crystal; space group; system; method; remark; net spin moment [Bohr magnetons per atom]; expt.
Cr3SnP; P-421m, #113; -; MS2; doubtful; 0.20; -
MnCdO4; Imma; at 9 GPa; WC; -; 0.49; -
Sr2ZrMnO6; P4/mmm, #123; -; DFT (PBE); not the ground state; 0.30; -
westerveldite (FeAs); -; -1.2% (010) biaxial strain; r2SCAN meta-GGA; -; 0.00; -
Fe5PtNi4; P4/mmm, #123; +1.8% [100]/[001] shear strain; DFT (PBEsol); -; 1.61; -
GdRhAgIn3; Pmma, #51; -; PBE+U; -; 1.21; -
CoRh; P3m1, #156; -; DFT (PBEsol); -; 0.96; -
K2Ag4Co2O5; P21/c, #14; -; PBE+U; -; 0.00; -
FeCoNi2; Pmm2, #25; -; DFT (PBE); -; 1.43; -
Pt3Fe3Co2; P-4m2; -; DFT (PBEsol); -; 1.59; -
EuRh8CoSi2; I41/amd, #141; -; PBE+U; -; 0.40; -
CdCl2-type CoCl2; -; +0.8% [11-20] uniaxial strain; LDA (VWN); -; 1.00; -
MnFe2CoNi8; C2/m, #12; -1% [100] uniaxial strain; DFT (PBE); -; 1.26; -
MnFeCo2Ni4; Pmm2, #25; +4.5% [010]/[001] shear strain; r2SCAN meta-GGA; -; 1.55; -
Co4Al3Fe; P4/mmm, #123; +1% (100) biaxial strain; PW91; -; 0.66; -
Co3O4; Fd-3m, #227; -; PBE+U; "not the ground state; doubtful: the run may have ended in a false, metastable or unconverged electronic or spin state"; 1.45; -
Ag2Mn2B2O7; P-31c, #163; -; r2SCAN meta-GGA; -; 0.61; -
V2Pt2SSe7; P3m1, #156; -; optB86b-vdW; -; 0.21; -
GdPt3; Pm-3m; -; r2SCAN meta-GGA; -; 1.76; -
Cr2Te3; R-3, #148; -; WC; -; 0.02; CrTe1.5 (alloy, P-31c): saturation moment per atom = 0.72 μB (5 K, magnetisation isotherm)
Ba2RuSnO6; P4/mmm, #123; biaxially strained by +1% in the (001) plane, cell otherwise fixed; DFT (PBEsol); doubtful; 0.15; -
Mg2MnNi; P63cm; -; DFT (PBE); -; 0.95; -
MnPtNi6; Fm-3m; -; DFT (PBEsol); -; 0.95; -
Li2Cu3MnF8; R-3m, #166; -; r2SCAN meta-GGA; -; 0.43; -